RPBE run on tetragonal CdHgMg2S4 in No. 121, (102) surface plane finished: DFT (RPBE) adsorption energy for H* = 0.75 eV
r2SCAN run on tetragonal Ga3GeMgP5 in No. 122 finished: calculated band gap = 1.7 eV
r2SCAN, harmonic run on Ti15TeO32 in Fmm2 finished: r2SCAN-calculated lowest optical vibrational frequency at Γ (minus sign for imaginary modes) = -43 cm^-1, highest q = 0 phonon frequency from the analytic part of the r2SCAN dynamical matrix = 809 cm^-1, lowest wavenumber of the cell-doubling phonons calculated with r2SCAN (negative if imaginary) = -67 cm^-1, largest imaginary phonon frequency (r2SCAN, given as negative, 0 if none) = -67 cm^-1, upper limit of the r2SCAN phonon spectrum = 829 cm^-1
r2SCAN+rVV10 run on TbErBr3 in Pbam finished: bulk modulus K = 15 GPa
r2SCAN+rVV10 run on monoclinic O8P2W in No. 12 finished: magnetization M = 0.0 μB/atom
the study of adsorption in HSE06 (starting from r2SCAN's structures) run on Ni4Ta7VO24 in P1, (100) surface, slab: large (remark: on one of two sides that nearly tie) finished: HSE06 adsorption energy of CO = -0.51 eV
r2SCAN run on orthorhombic N4NbTi3 in No. 65, (201) surface plane finished: surface energy σ = 1.4 J m⁻²
r2SCAN+rVV10 run on monoclinic CoH2O4Tl in No. 8 finished: bulk modulus K = 110 GPa
r2SCAN+rVV10 run on Po4O4(SeO3)(TeO3)3 in P1 finished: ΔEf = -1.1 eV/atom
DD-RSH-CAM, as a correction to r2SCAN run on monoclinic O6Se2Te in No. 14, (001) surface plane (remark: the crystal distorts in a learned potential) finished: DD-RSH-CAM electron affinity = 3.29 eV, IP (DD-RSH-CAM, most stable surface) = 7.09 eV
r2SCAN run on cubic Mn4Rh3Te4 in No. 215, elements: metals (remark: another defect is cheaper) finished: lowest antisite pair formation energy = 1.95 eV
r2SCAN run on Ni2GeTe in P3m1 finished: G = 39 GPa, Young's modulus E = 102 GPa
r2SCAN run on rhombohedral indium monoselenide finished: r2SCAN-calculated ε_inf = 6.71 [experiment: electronic permittivity 7.4 (in the basal plane)]
r2SCAN run on L12 scandium trialuminide, (111) surface plane finished: surface energy σ = 1.4 J m⁻²
r2SCAN run on orthorhombic B3CKN2 in No. 38 finished: mean atomic volume = 13 Å³ per atom
r2SCAN+U run on monoclinic Cu3KNi3O28P8Sc in No. 3 finished: bulk modulus K = 126 GPa
r2SCAN run on tetragonal O4PaSm in No. 141 finished: ΔEf = -4.0 eV/atom
HSE06 run on GdMg3Be(BF4)7F4 in P1 finished: calculated min. direct gap = 8.76 eV
r2SCAN+rVV10 run on tetragonal Al2CdGa2Sb6Si in No. 122 finished: mass density = 5.05 g/cc, E_hull (compound itself excluded from the hull) = 43 meV/atom, atomization energy per atom = 3.16 eV/atom
HSE06 run on monoclinic hafnium oxide finished: calculated min. direct gap = 5.77 eV, calculated band-gap energy (incl. SOC) = 5.69 eV [experiment: smallest direct gap 5.61 eV (monoclinic, powder, 300 K, diffuse reflectance), band gap 5.7 eV (monoclinic)]
r2SCAN+rVV10 run on monoclinic MgSO4 (magnesium sulfate) in No. 12 finished: magnetization M = 0.0 μB/atom
the study of a defect (r2SCAN+rVV10, against HSE06's band edges) run on cubic BiCa3I3 in No. 214, H_i finished: E_form (mid-gap Fermi level, growth conditions favoring the defect) = 1.42 eV, formation energy of H_i⁺ at the VBM = 0.65 eV
r2SCAN run on rhombohedral Al2C5Cd2Ti9Tl2 in No. 160, (0001) surface plane (remark: on the first side of (0001), next to Cd) finished: ΔE‡_diss from H2(g) (r²SCAN) = 1.2 eV, r2SCAN final-state (FS) energy of H2 split into neighbouring adsorbates = 0.28 eV, r2SCAN TS energy for H2 dissociation relative to the gas-phase molecule and clean surface = 1.20 eV
r2SCAN+rVV10 run on Mg10Sb2Te7 in C2, (10-2) surface finished: surface energy σ = 0.5 J m⁻²
r2SCAN run on cubic Be4SSe3 in No. 215, (331) surface plane finished: surface energy σ = 0.8 J m⁻²
HSE06 run on tetragonal Ge2O6Ti in No. 136 finished: calculated band gap = 3.3 eV
r2SCAN+rVV10 run on PdSiB2O6 in I-42d finished: G = 77 GPa, Young's modulus E = 195 GPa
r2SCAN+rVV10 run on tetragonal LiRbS2Zn in No. 119 finished: calculated band gap = 3.2 eV
r2SCAN+rVV10 run on tetragonal In2NaRb4Se8Ta in No. 137 finished: Wulff-shape surface energy Σγ_hkl A_hkl/ΣA_hkl = 0.37 J m⁻², Wulff area fraction of the main facet family = 33 %, flatness of the minimum-surface-energy crystal shape = 1, particle elongation (Gibbs–Wulff construction) = 1.61, sphericity Ψ of the equilibrium particle shape = 0.92, 5 nm particle formation energy = -1.095 eV/atom
r2SCAN+rVV10 run on rhombohedral GeSb2Te in No. 160 finished: magnetization M = 0.0 μB/atom
RPA, on RPBE's structures run on CrB-type nickel monoboride, (010) surface plane, sites: 2 finished: RPA adsorption energy of H = 0.03 eV, E_ads^RPA(CO) = -0.70 eV, atomic hydrogen adsorption energy minus CO adsorption energy within the random-phase approximation (RPA) = 0.73 eV
r2SCAN+U+rVV10 run on rhombohedral Mo2Ni6O17V2 in No. 155 finished: mass density = 5.07 g/cc